| Crystal | Space group | Case | Method | Average volume per atom [Å³ per atom] | experiment |
|---|---|---|---|---|---|
| B2 ScCd | - | - | r2SCAN meta-GGA | 21.9 | - |
| WReS$_{3}$Se | P3m1 | - | DFT-LDA | 17.4 | - |
| CoZnTe$_{2}$ | P-3m1 | uniaxial strain ε = +1.5% along [11-20] | AM05 | 19.6 | - |
| HfZrSi2O8 | I-4m2 | -1% biaxial strain in the (110) plane | PET-OMat-S (machine-learned potential) | 11.0 | - |
| ZrCoP | P-62m | - | DFT (PBE) | 14.1 | - |
| Hf$_{5}$CP$_{4}$ | R-3m | - | DFT (PBE) | 16.7 | - |
| germanium dioxide | P4$_{3}$2$_{1}$2 | - | PET-MAD-S 1.6 (machine-learned potential) | 14.7 | GeO2 (P42/mnm): volume 9.26 Å³/atom (diffraction) |
| Sn3S5Se | P3m1 | - | PBE+D3(BJ) | 23.0 | - |
| AlB2-type vanadium diboride | P6/mmm | (0001)-plane biaxial strain: -2% | r2SCAN meta-GGA | 7.5 | unstrained VB2 (P6/mmm): volume 7.82 Å³/atom (diffraction) |
| TiWO$_{5}$ | Pmn2$_{1}$ | - | PET-OMAD-S (machine-learned potential) | 13.1 | - |
| ordered Na$_{0.5}$Li$_{0.5}$GeTaO$_{5}$ | C2 | P = 8 GPa | DFT-LDA | 11.1 | - |
| SrPbTi$_{2}$O$_{6}$ | Imm2 | - | DFT (PBE) | 12.6 | - |
| Au$_{8}$S | Immm | - | DFT (PBEsol) | 18.7 | - |
| B$_{2}$NP | P3m1 | uniaxial strain ε = +1% along [1-100] | MACE-MPA-0 (machine-learned potential) | 9.1 | - |
| YSc$_{2}$GaN$_{4}$ | I4/mmm | (100)-plane biaxial strain: -1% | SevenNet-l3i5 (machine-learned potential) | 11.9 | - |
| LaYMn$_{2}$O$_{6}$ | P-3m1 | - | SevenNet-l3i5 (machine-learned potential) | 13.8 | - |
| antiperovskite Sc$_{3}$AlC | Pm-3m | - | DFT (PBE) | 18.4 | - |
| FeNiBP | Pm | P = 6 GPa | DFT-LDA | 9.1 | - |
| WNbAlN$_{3}$ | P-62m | - | PET-OMAD-S (machine-learned potential) | 10.6 | - |
| Bi$_{4}$CoAl$_{7}$O$_{18}$ | P2 | - | PBE+U | 12.3 | - |
| EuGa3Al | I4mm | +2.4% uniaxial strain along [001] | DFT (PBE) | 21.1 | - |
| ordered Si$_{0.5}$Ge$_{0.5}$ | P-6m2 | (10-10)-plane biaxial strain: +1.6% | GFN1-xTB (tight binding) | 23.5 | - |
| ordered WS$_{1.5}$Se$_{0.5}$ | P3m1 | - | PBE+D3(BJ) | 18.0 | - |
| In$_{3}$NPAs | P3m1 | - | SevenNet-l3i5 (machine-learned potential) | 23.6 | - |